DFT results

Task: estimate the AFQMC result for AlPS2TeSe in P1.
Answer: atomisation energy per atom 3.485 eV per atom

Task: estimate the HSE result for Rb₂PoCl₆ in Fm3̄m.
Answer: calculated direct gap Eg,dir 4.263 eV

Task: estimate the DFT-LDA result for Ti2TaMo2 in R-3m (remark: doubtful: it includes the strain energy of another functional's geometry).
Answer: E_f -0.13 eV per atom

Q: What does HSEsol give for C₂HgN₂ in I4̄2d?
A: The calculated direct gap Eg,dir is 6.160 eV.

Task: estimate the HSE result for MgO2 in Pa-3 (-1.5% uniaxial strain along [001]).
Answer: mass per unit volume 3.338 g/cm³, average nearest-neighbor distance 1.658 Å, distance from magnesium to the closest atom in its first coordination shell 2.059 Å, maximum distance from Mg to its first-shell neighbors 2.086 Å and average transverse strain 0.358 %
Measurements on unstrained MgO2 (Pa-3) find a density of 3.3 g/cm³.

Q: What does r²SCAN give for AgCu intermetallic in Pm3̄m?
A: The density of states within about 0.2 eV of the Fermi energy is 0.280 states/eV per atom, the ⟨vF⟩ is 13.02 10⁵ m/s, the Drude plasma energy ħω_p averaged over directions is 9.242 eV and the direction-averaged ρλ is 7.458 10⁻¹⁶ Ω m².

Task: estimate the MS-PBEl result for Pt₆Ge₂S in P6̄2m (remark: doubtful: it includes the strain energy of another functional's geometry).
Answer: E_f -0.09 eV per atom

Q: What does GGA-PBEsol give for the titanium arsenide TiAs₂ in P6₄22?
A: The frequency of the lowest Γ-point optical mode (negative values denote imaginary frequencies) is 94.99 cm⁻¹.

Task: estimate the r²SCAN result for the barium aluminum nickel germanide Ba₂AlNi₃Ge₄ in C222.
Answer: E_f -0.45 eV per atom

Task: estimate the GGA-PBEsol result for AgHg2InS4 in I-42m (remark: without LO-TO splitting).
Answer: highest phonon wavenumber at q = 0 (without LO–TO splitting) 298 cm⁻¹

Task: estimate the GGA-PBEsol result for AuIn₂Ga intermetallic in R3m.
Answer: E_f -0.08 eV per atom

Task: estimate the GGA-PBEsol result for Hf₂Al intermetallic in I4/mmm.
Answer: mean atomic volume 19.7 A^3/atom

Task: estimate the r2SCANh result for MgAs₂P₂ in P2₁/c.
Answer: mean atomic volume 21.5 A^3/atom

Task: estimate the HSE result for CeCuSi in P63/mmc.
Answer: net magnetization 0.34 μB/atom
Measurements on CeCuSi (P63/mmc) find a net moment of 0.4 μB/atom (roughly, extrapolated to zero field, at 4.2 K, by high-field magnetisation, on a powder).

Q: What does HSE give for the lithium magnesium platinum arsenide LiMgPtAs in F4̄3m (fixed LiMgPtSb cell) (remark: without LO-TO splitting)?
A: The highest phonon wavenumber at q = 0 (without LO–TO splitting) is 291 cm⁻¹.

Q: What does HSE give for Ir₆SiGe in I4̄2m?
A: The mean atomic volume is 13.8 A^3/atom.

Q: What does rMS-RPBEl give for PdAg₃ intermetallic in Pm3̄m (remark: doubtful)?
A: The density of states within about 0.2 eV of the Fermi energy is 0.275 states/eV per atom.

Q: What does PET-OMat-S (machine-learned potential) give for the rubidium lithium zinc sulfide RbLiZnS₂ in C2/c?
A: The mean atomic volume is 22.9 A^3/atom.

Q: What does r²SCAN give for Cu₃AuSn₂ intermetallic in P3̄m1?
A: The mean atomic volume is 16.5 A^3/atom.

Task: estimate the r²SCAN result for K₄SeSO₆ in P3m1 (under biaxial strain of -3% in the (0001) plane).
Answer: mean atomic volume 17.9 A^3/atom

Task: estimate the DFT-LDA result for the calcium ruthenium nitride Ca₂RuN₂ in I4/mmm.
Answer: mean atomic volume 14.9 A^3/atom

Task: estimate the PET-OMAD-S (machine-learned potential) result for hexagonal GaP.
Answer: shear modulus (VRH average) 44.38 GPa, polycrystalline Young's modulus (Hill) 111.7 GPa, maximum zone-centre phonon frequency ω_max of the modelled cell 355.6 cm⁻¹, Poisson's ratio (Voigt–Reuss–Hill average) 0.259, longitudinal wave speed cL in a polycrystal 5.726 km s⁻¹ and transverse wave speed cT in a polycrystalline solid 3.267 km s⁻¹
Experiment gives GaP (F-43m) a shear modulus of 55.3 GPa (isotropic average of measured elastic constants), a Young's modulus of 142 GPa, a Poisson's ratio of 0.31 (single crystal), a longitudinal speed of sound of 6.32 km/s (298 K) and a transverse speed of sound of 3.75 km/s.

Task: estimate the GGA-PBEsol result for Al₃P₂As in I4̄m2.
Answer: second-order elastic constant C13 61.98 GPa, second-order elastic constant C33 120.4 GPa, second-order elastic constant C44 56.62 GPa, Poisson's ratio (Voigt–Reuss–Hill average) 0.273, estimated Vickers hardness (empirical correlation) 6.614 GPa and longitudinal wave speed cL in a polycrystal 7.027 km s⁻¹

Q: What does PET-MAD-S 1.6+D3(BJ) (machine-learned potential) give for MgZnPb2Br8 in C2/m (-1.5% uniaxial strain along [010]) (remark: without LO-TO splitting)?
A: The highest phonon wavenumber at q = 0 (without LO–TO splitting) is 232 cm⁻¹.

Task: estimate the GGA-PBEsol result for W₃Ta₈Mo intermetallic in Immm.
Answer: mean atomic volume 16.8 A^3/atom

Task: estimate the GGA-PBEsol result for AgSiP in R3m.
Answer: mean atomic volume 20.1 A^3/atom

Q: What does MS-PBEl give for Al₄PAs₃ in R3m (+2% biaxial strain parallel to (0001), zero out-of-plane strain)?
A: The strain energy per atom is 10.25 meV/atom and the mean biaxial stress (tension positive) is 3.495 GPa.

Task: estimate the HSE result for CdHg5S2Se4 in P1 (+1% biaxial strain in the (001) plane).
Answer: calculated band gap Eg 0.21 eV

Q: What does rVV10 give for YTeBr in Pmmn (under biaxial strain of -1% in the (001) plane) (remark: without LO-TO splitting)?
A: The highest phonon wavenumber at q = 0 (without LO–TO splitting) is 193 cm⁻¹.

Task: estimate the HSE result for the zirconium niobium carbide ZrNbC₂ in R3̄m.
Answer: calculated band gap Eg 0.00 eV

Q: What does AM05 give for BaMgPF in P4/nmm?
A: The calculated direct gap Eg,dir is 1.791 eV.

Q: What does GGA-PBEsol give for Ti₂TaMo₃ intermetallic in P2/m (remark: without LO-TO splitting)?
A: The highest phonon wavenumber at q = 0 (without LO–TO splitting) is 258 cm⁻¹.